DFT results

Calculations on copper germanate (CuGeO3) [P2_1/c] with r²SCAN (remark: the magnetic order is undecided) yield a maximum local moment m_max of 0.67 μ_B, a magnetisation μ_0M of 0.00 T and a magnetic energy difference ΔE = E_other − E_FM (lowest-energy other order) of -1 meV per magnetic atom. Calculations on BiCrO4 [I4_1/a] with r2SCAN+U (remark: the magnetic order is undecided) yield a maximum local moment m_max of 0.84 μ_B, a magnetisation μ_0M of 0.15 T, an abs(P(E_F)) of 100 % and a magnetic energy difference ΔE = E_other − E_FM (lowest-energy other order) of 2 meV per magnetic atom. With r²SCAN, we obtain for manganese sulfide (MnS) [P6_3/mmc] a maximum local moment m_max of 4.26 μ_B, a magnetisation μ_0M of 0.00 T and a magnetic energy difference ΔE = E_other − E_FM (lowest-energy other order) of -147 meV per magnetic atom. As measured, MnS (α, Fm-3m) has an ordered moment of 5 μB (for Mn, 4.2 K). With r2SCAN+U, we obtain for MnWO4 [I41md] a maximum local moment m_max of 4.06 μ_B, a magnetisation μ_0M of 0.00 T and a magnetic energy difference ΔE = E_other − E_FM (lowest-energy other order) of -11.8 meV per magnetic atom. Measurements on MnWO4 (wolframite, monoclinic P2/c) find an ordered moment of 4.5 μB (for Mn, 9 K, neutron diffraction). Calculations on KNiI4 [I4_1/a] with r2SCAN+rVV10 yield a maximum local moment m_max of 1.50 μ_B, a magnetisation μ_0M of 0.00 T and a magnetic energy difference ΔE = E_other − E_FM (lowest-energy other order) of -31.4 meV per magnetic atom. With r2SCAN+U+rVV10, we obtain for K2Mn3I8 [R-3m] (remark: the magnetic order is undecided) a maximum local moment m_max of 4.64 μ_B, a magnetisation μ_0M of 0.35 T and a magnetic energy difference ΔE = E_other − E_FM (lowest-energy other order) of 0.0 meV per magnetic atom. With r2SCAN+U, we obtain for CsAgMnF7 [P2_1/m] (remark: the magnetic order is undecided) a maximum local moment m_max of 2.46 μ_B, a magnetisation μ_0M of 0.00 T and a magnetic energy difference ΔE = E_other − E_FM (lowest-energy other order) of 0.0 meV per magnetic atom. With r2SCAN+U, we obtain for CsCoF3 [R-3m] a maximum local moment m_max of 2.64 μ_B, a magnetisation μ_0M of 0.00 T and a magnetic energy difference ΔE = E_other − E_FM (lowest-energy other order) of -14 meV per magnetic atom. With r²SCAN, we obtain for IrF6 [R-3] a maximum local moment m_max of 1.21 μ_B, a magnetisation μ_0M of 0.00 T and a magnetic energy difference ΔE = E_other − E_FM (lowest-energy other order) of -6 meV per magnetic atom. With r²SCAN, we obtain for NiSe [R3m] a maximum local moment m_max of 0.51 μ_B, a magnetisation μ_0M of 0.00 T, an abs(P(E_F)) of 0.0 % and a magnetic energy difference ΔE = E_other − E_FM (lowest-energy other order) of -6 meV per magnetic atom. With r²SCAN, we obtain for KMnRhS3 [R-3m] a maximum local moment m_max of 4.03 μ_B, a magnetisation μ_0M of 0.00 T and a magnetic energy difference ΔE = E_other − E_FM (lowest-energy other order) of -160 meV per magnetic atom. With r2SCAN+U+rVV10, we obtain for LiMnO2 [P-1] a maximum local moment m_max of 3.22 μ_B, a magnetisation μ_0M of 0.00 T and a magnetic energy difference ΔE = E_other − E_FM (lowest-energy other order) of -69 meV per magnetic atom. In the lab, LiMnO2 (Pmmn) shows an ordered moment of 3.69 μB (for Mn, 11 K, neutron powder diffraction). Calculations on InVO3 [R3c] with r2SCAN+U yield a maximum local moment m_max of 1.56 μ_B and a magnetisation μ_0M of 0.41 T. Calculations on AgFeSe2 [Pmc2_1] with r²SCAN yield a maximum local moment m_max of 3.44 μ_B, a magnetisation μ_0M of 0.00 T and a magnetic energy difference ΔE = E_other − E_FM (lowest-energy other order) of -436.8 meV per magnetic atom. Calculations on PuOF [P4/nmm] with r²SCAN yield a maximum local moment m_max of 4.37 μ_B, a magnetisation μ_0M of 0.00 T and a magnetic energy difference ΔE = E_other − E_FM (lowest-energy other order) of -60 meV per magnetic atom. Calculations on Cs2PtO2 [I4/mmm] with r2SCAN+rVV10 yield a maximum local moment m_max of 0.69 μ_B, a magnetisation μ_0M of 0.00 T and a magnetic energy difference ΔE = E_other − E_FM (lowest-energy other order) of -3 meV per magnetic atom. Calculations on Heusler Co2TiSi with r2SCAN+rVV10 yield a maximum local moment m_max of 1.17 μ_B, a magnetisation μ_0M of 0.50 T, an abs(P(E_F)) of 100 % and a magnetic energy difference ΔE = E_other − E_FM (lowest-energy other order) of 145 meV per magnetic atom. Experiment gives Co2TiSi (Fm-3m) a saturation moment per atom of 0.49 μB (L2_1 Heusler, 5 K, SQUID magnetometry). Calculations on CaMnTc2O6 [Pc] with r2SCAN+U yield a maximum local moment m_max of 4.17 μ_B, a magnetisation μ_0M of 0.00 T and a magnetic energy difference ΔE = E_other − E_FM (lowest-energy other order) of -185 meV per magnetic atom. With r²SCAN, we obtain for Sc6NiSi3 [Amm2] a maximum local moment m_max of 0.11 μ_B, a magnetisation μ_0M of 0.06 T and an abs(P(E_F)) of 32 %. Calculations on Ca4Mn2As2Te3 [P-3m1] with r²SCAN yield a maximum local moment m_max of 4.12 μ_B, a magnetisation μ_0M of 0.00 T and a magnetic energy difference ΔE = E_other − E_FM (lowest-energy other order) of -268 meV per magnetic atom. Calculations on Cs2LiMnO4 [Cmc2_1] with r2SCAN+U (remark: the magnetic order is undecided) yield a maximum local moment m_max of 1.54 μ_B, a magnetisation μ_0M of 0.00 T and a magnetic energy difference ΔE = E_other − E_FM (lowest-energy other order) of 0.0 meV per magnetic atom. With r2SCAN+U, we obtain for Ba2CoO3 [C2/c] a maximum local moment m_max of 2.35 μ_B, a magnetisation μ_0M of 0.00 T and a magnetic energy difference ΔE = E_other − E_FM (lowest-energy other order) of -2 meV per magnetic atom. Calculations on Ba4Fe4O9 [Fmmm] with r²SCAN yield a maximum local moment m_max of 3.79 μ_B, a magnetisation μ_0M of 0.00 T and a magnetic energy difference ΔE = E_other − E_FM (lowest-energy other order) of -237 meV per magnetic atom. Calculations on Ti2Mn4Au3 [P4/nmm] with r²SCAN yield a maximum local moment m_max of 3.99 μ_B, a magnetisation μ_0M of 0.00 T, an abs(P(E_F)) of 0.0 % and a magnetic energy difference ΔE = E_other − E_FM (lowest-energy other order) of -334 meV per magnetic atom.